| Formula | Symmetry | System | Theory | Calculated Eg (direct) [eV] | measured |
|---|---|---|---|---|---|
| Ga4SbAs3 | P-43m | - | DFT (r2SCAN) | 0.147 | GaAs0.75Sb0.25 (alloy, F-43m): band gap = 1.08 eV (film, 300 K, photoemission) |
| Al4Te2SeS | P3m1 | - | PBE0 | 2.807 | - |
| Sn2HfS6 | P-3m1 | - | r²SCAN+D3(BJ) | 2.029 | - |
| Al4PAs3 | Cm | on the lattice of Ga4PAs3 | DFT (r2SCAN) | 2.106 | - |
| W2MoTe2SSe3 | - | ultrathin sheet, isotropic in-plane strain of +1.5% | PW91 | 1.227 | - |
| LaTaO4 | P-4m2 | - | HSE06@PBE | 4.421 | - |
| In2Ga3AlP6 | Cm | - | DFT (PBE) | 1.283 | - |
| ordered MoSe1.5Te0.5 | P3m1 | -1% isotropic strain within the (0001) plane | GW (G0W0 from PBE) | 1.591 | MoSe1.5Te0.5 (alloy, P63/mmc): optical gap = 1.42 eV (1 layer, photoluminescence peak) |